compound  symmetry  system  theory  remark  result  experiment
orthorhombic Ca3NAs  -  (010)-plane biaxial strain: +0.5%  PBEsol  -  mean atomic volume 21.0 Å³ per atom  unstrained Ca3NAs (Pnma): volume = 21.59 Å³/atom (diffraction)
WVO4  I-4m2  started as F222  PET-OMat-S (machine-learned potential)  -  mean atomic volume 12.7 Å³ per atom  -
CuZr  R-3m  -  PBE  -  mean atomic volume 18.5 Å³ per atom  -
Ba2HgTeO6  Fm-3m  -  PET-OMat-S (machine-learned potential)  -  incompressibility 103 GPa  -
ordered GeS0.5Te0.5  Pm  (001)-plane biaxial strain: -0.8%  PBE  -  maximum first-shell bond length around germanium 2.541 Å; ε_⊥ (normal to the (001) plane) 0.043 %  -
NiCuSn2  Pmma  -  SevenNet-l3i5 (machine-learned potential)  -  arithmetic mean of the Voigt and Reuss shear moduli 18.92 GPa; VRH-averaged elastic modulus E 53.16 GPa  -
InBAsSb  Pmm2  at 1.5 GPa  MACE-MPA-0 (machine-learned potential)  doubtful: it relaxed to a cell whose proportions differ from the given one's by over 8%  mean atomic volume 22.2 Å³ per atom  -
AgCuIn2S4  I-4  -  MACE-MPA-0 (machine-learned potential)  -  formation enthalpy -0.46 eV atom⁻¹  -
Co6TaGeSi  P-6  alternating spin-up and spin-down (0001) planes  PBEsol  -  magnetic moment 0.00 Bohr magnetons per atom  -
ordered CdS0.875Se0.125  P3m1  -  MACE-MPA-0 (machine-learned potential)  -  mean atomic volume 26.8 Å³ per atom  -
In3PAs2  P3m1  -  PBE  -  incompressibility 52 GPa  -
cubic manganese hexafluorozirconate  -  -  PBE  -  largest local spin magnetic moment μ_spin 4.590 Bohr magnetons  -
TiNb2N3  P-3m1  -  PET-OMAD-S (machine-learned potential)  -  lowest zone-centre optic mode frequency (negative when imaginary) 128.3 cm-1  -
Hf2WN3  Immm  at 12 GPa  PBE  -  computed band-gap energy 0.00 eV  -
BaCaTi2O6  I-42m  -  PBE+U  -  conduction-band effective mass 1.64 mₑ  -
SnGePCl  -  2D slab, isotropic in-plane strain of +2.25%  PBEsol  -  electron affinity χ 4.43 eV  -